First-principles data

Crystal & Symmetry & Functional & Result & experimental value \\
\hline
hexagonal BN with the boron atoms at (0,-1), (0,0) and (1,0) and the nitrogen atoms at (-1,-2), (0,-1) and (0,-2) replaced by carbon & - & ΔSCF with r2SCAN & triplet above the ground state 1.27 eV & - \\
MgIn2Se4 & I-4 & r²SCAN & volume 29 Å³ per atom & - \\
TlNa3I4 & Cmmm, orthorhombic & HSE06 & theoretical band gap 3.9 eV & - \\
Na2EuO2 & P-3m1 & r²SCAN & density 5.13 g/cm³; energy above competing phases 129 meV/atom; cohesive energy 3.97 eV/atom; states at Fermi level 0.30 per eV per atom & - \\
TiSn2O4 & P42/mbc & r²SCAN & theoretical band gap 1.2 eV & band gap = 1.5 eV (powder, surface photovoltage spectroscopy) \\
ThSbCl & P4/nmm, tetragonal & r2SCAN+D4 & net magnetic moment 0.0 μB per atom & - \\
Y2Co2I & P-6m2 & r²SCAN & density 5.97 g/cm³; cohesive energy 4.38 eV/atom; states at Fermi level 0.369 per eV per atom & - \\
Cd ZIF with Cl at position 2 and N at 4 and 5 & - & r2SCAN-D4 & stiffness under even strain 6.69 GPa; density 1.03 g/cm³ & - \\